DFT (PBE) run on rock-salt HgS finished: volume = 21.8 A^3/atom; vs observed: HgS (F-43m): volume = 25.05 Å³/atom (diffraction)
rev-vdW-DF2 run on barium zirconium tin oxide Ba2ZrSnO6 [Fm-3m] (remark: doubtful) finished: direction-averaged hole mass mh (harmonic mean) = 1.214 m₀
PET-OMAD-S+D3(BJ) (machine-learned potential) run on HfPtS4 [P2/m] finished: volume = 18.4 A^3/atom
PET-OMAD-S+D3(BJ) (machine-learned potential) run on gallium aluminum nitride GaAlN2 [P3m1], ordering with P3m1 symmetry, 50% of pairs unlike finished: configurational energy relative to the ordered P3m1 structure containing 33% unlike pairs = -0.095 meV/atom
DFT (PBE) run on Co4 F3 Li3 O4 [I4/mmm], (001) biaxial strain, ε = +2% finished: unit-cell edge length a = 3.020 Å, cell length c = 28.84 Å, ρ_calc = 4.768 g/cm^3, average distance from each atom to its closest neighbor = 2.005 Å, shortest Co nearest-neighbour distance = 2.035 Å, largest Co–ligand distance in the first coordination shell = 2.241 Å
DFT (PBEsol) run on orthorhombic PtSi, +1% [100] uniaxial strain finished: largest Si–ligand distance in the first coordination shell = 2.868 Å, mean lateral strain ε_lat = -0.309 %
EAM (force field) run on Al3Au [Pm-3m] (remark: without LO-TO splitting) finished: maximum zone-center phonon frequency (no LO-TO splitting) = 263 cm⁻¹
r2SCAN+rVV10 run on In2TeSe [R3m] finished: theoretical energy gap = 0.33 eV
vdW-DF-C09 run on TaNb2PO10 [Pm] finished: heat of formation = -2.54 eV atom⁻¹
DFT (r2SCAN) run on SnSi2CGe2 [P3m1], -3% uniaxial strain along [0001] finished: E(ε) − E(0) = 11.73 meV/atom, stress along the uniaxial loading direction (positive for tension) = -6.378 GPa
DFT (PBEsol) run on Y2ZrO5 [Cmcm] finished: direction-averaged hole mass mh (harmonic mean) = 1.662 m₀
DFT (PBEsol) run on fcc Ni (remark: doubtful) finished: elastic modulus C11 = 309.5 GPa, Hill-averaged Poisson ratio = 0.299, vL (polycrystal) = 6.228 km/s; vs observed: C11 = 251 GPa (298 K), Poisson's ratio = 0.3 (annealed), longitudinal speed of sound = 6.04 km/s (polycrystal, 295 K)
PBE+rVV10L run on Sc-Hf-Ru compound Sc3HfRu8 [R3m] finished: density of states N(E) averaged over approximately EF ± 0.4 eV = 1.046 states/eV per atom
B3LYP run on CuAg3Cl4 [P-43m] finished: theoretical energy gap = 1.79 eV
Stillinger-Weber (force field) run on Si-XII finished: energy with respect to the hexagonal diamond structure = 186.8 meV/atom
DFT (PBEsol) run on W-Mo compound W4Mo3 [Fmmm], (001) biaxial strain, ε = +1% finished: density of states N(E) averaged over approximately EF ± 0.2 eV = 0.532 states/eV per atom, E(ε) − E(0) = 4.742 meV/atom, average of the two in-plane principal stresses (tension taken as positive) = 5.024 GPa
PET-OMAD-S (machine-learned potential) run on CdPt2 [Fd-3m] finished: Hill-averaged shear modulus GH = 47.05 GPa, Young's modulus (Voigt–Reuss–Hill average) = 130.0 GPa, elastic modulus C11 = 219.6 GPa, elastic modulus C12 = 165.2 GPa, elastic modulus C44 = 67.90 GPa, Hill-averaged Poisson ratio = 0.382
MACE-MPA-0 (machine-learned potential) run on AgCuAl2 [Pmm2] finished: Hill-averaged shear modulus GH = 34.85 GPa, Young's modulus (Voigt–Reuss–Hill average) = 93.50 GPa, Hill-averaged Poisson ratio = 0.341, vL (polycrystal) = 4.831 km/s, shear sound speed (polycrystalline) = 2.371 km/s, Debye temperature derived from elastic moduli = 320.8 K
DFT (PBEsol) run on calcium magnesium hafnium germanide CaMgHfGe2 [Cmmm] finished: lowest optical phonon frequency at Γ (imaginary shown as negative) = 82.93 cm⁻¹
DFT (r2SCAN) run on indium gold palladium antimonide InAuPdSb [F-43m] finished: ρ_calc = 10.97 g/cm^3, average distance from each atom to its closest neighbor = 2.983 Å, unit-cell edge length a = 6.889 Å, average Sb-site bond length (8 nearest neighbors) = 2.983 Å
hybrid DFT (HSE06) run on indium gallium arsenide In2GaAs3 [P3m1], (0001) biaxial strain, ε = +1.5% finished: theoretical lowest direct bandgap = 0.402 eV
DFT (PBEsol) run on C1 Hf2 N3 Zr2 [R3m] finished: unit-cell edge length a = 3.219 Å, cell length c = 31.58 Å, ρ_calc = 10.43 g/cm^3, average distance from each atom to its closest neighbor = 2.258 Å, shortest Hf nearest-neighbour distance = 2.231 Å, largest Hf–ligand distance in the first coordination shell = 2.307 Å
PBEsol+D3(BJ) run on SnSi2O6 [C2] finished: electron band mass = 0.55 m₀
DFT (PBEsol) run on 2H-CuAlO2 [P63/mmc], +2.4% biaxial strain in the (0001) plane, other dimensions held finished: average distance from each atom to its closest neighbor = 1.884 Å, shortest Cu nearest-neighbour distance = 1.866 Å, largest Cu–ligand distance in the first coordination shell = 1.866 Å
rev-vdW-DF2 run on Bi1 Ge1 Sb1 Se4 [R3m] finished: ρ_calc = 6.442 g/cm^3, average distance from each atom to its closest neighbor = 2.836 Å, unit-cell edge length a = 4.077 Å, cell length c = 38.64 Å, first-shell ⟨d⟩ at the Se site = 2.909 Å
PET-OMat-S (machine-learned potential) run on Ge1 N8 Si2 Sn1 Zn4 [P1] finished: bulk elastic modulus = 161 GPa
MACE-MPA-0 (machine-learned potential) run on Al6N5P [Cm], -2% biaxial strain in the (001) plane finished: volume = 11.8 A^3/atom
DFT (PBEsol) run on copper cadmium titanium telluride Cu2CdTiTe4 [I-42m], +1% strain along the [110] axis, no transverse cell relaxation finished: E(ε) − E(0) = 0.677 meV/atom, stress along the uniaxial loading direction (positive for tension) = 0.752 GPa
DFT (PBEsol) run on rock-salt NaCl [Fm-3m], -1% uniaxial strain along [001] finished: E(ε) − E(0) = 0.554 meV/atom, stress along the uniaxial loading direction (positive for tension) = -0.567 GPa
DFT (r2SCAN) run on CuAu-type InGaAs2 finished: Hill-averaged shear modulus GH = 36.16 GPa, Young's modulus (Voigt–Reuss–Hill average) = 91.28 GPa, energy difference ΔE with respect to the P3m1 phase = -19.52 meV/atom, Hill-averaged Poisson ratio = 0.262, empirical Vickers hardness estimate = 5.460 GPa
r2SCAN+rVV10 run on TaC [P63/mmc], started as wurtzite finished: bulk elastic modulus = 271 GPa; vs observed: TaC (rock salt, Fm-3m): bulk modulus = 283 GPa (single crystal, from measured single-crystal elastic constants)
DFT (r2SCAN) run on ruthenium germanide Ru2Ge [P63/mmc], at 4.5 GPa finished: volume = 13.8 A^3/atom